{"formula": "Zr7B3", "sg": "R-3m", "xc": "r²SCAN", "maximum local moment m_max [μB]": 0.23, "saturation magnetization [T]": 0.01, "abs(P(E_F)) [%]": 7}
{"formula": "Al2Sr2O5", "sg": "Cc", "xc": "PET-MAD, harmonic, on a structure that the potential relaxed and DFT didn't", "frequency of the softest zone-centre optic mode with a machine-learning interatomic potential (negative when imaginary) [cm-1]": 81, "highest zone-centre mode wavenumber from an ML force field neglecting LO/TO splitting [cm-1]": 903, "minimum phonon frequency over cell-doubling q-points with a machine-learned interatomic potential (negative values denote imaginary frequencies) [cm-1]": 64, "largest imaginary phonon frequency from a machine-learning potential (given as negative, 0 if none) [cm-1]": 0, "phonon ω_max (MLIP) [cm-1]": 939, "average phonon frequency from a machine-learning interatomic potential [cm-1]": 378}
{"formula": "HgPbO3", "sg": "R-3c", "xc": "r²SCAN", "density [g/cm3]": 10.75, "E_compound − E_competing phases [meV/atom]": 34, "atomization energy per atom [eV per atom]": 3.07, "electronic density of states at the Fermi level N(E_F) [per eV per atom]": 0.05}
{"formula": "FeKO2", "sg": "Pbca", "experiment": "ordered moment = 3.91 μB (for Fe, neutron powder diffraction)", "xc": "r²SCAN+U", "maximum local moment m_max [μB]": 3.68, "saturation magnetization [T]": 0.00, "energy of the lowest non-ferromagnetic order relative to the ferromagnetic state [meV per magnetic atom]": -312}
{"formula": "V3W5Cu2", "sg": "P4/nmm", "xc": "r²SCAN", "formation energy [eV per atom]": -0.1}
{"formula": "Zr2IrSn", "sg": "P4/mmm", "xc": "r²SCAN", "density [g/cm3]": 10.36, "E_compound − E_competing phases [meV/atom]": 280, "atomization energy per atom [eV per atom]": 5.97, "electronic density of states at the Fermi level N(E_F) [per eV per atom]": 0.84}
{"formula": "Ir7Ni(211) surface", "sg": "Fm-3m", "xc": "r²SCAN", "E_surf [J/m^2]": 2.9}
{"formula": "AlC3N5", "sg": "Pnma", "xc": "r²SCAN+rVV10", "calculated E_g (direct) [eV]": 2.39}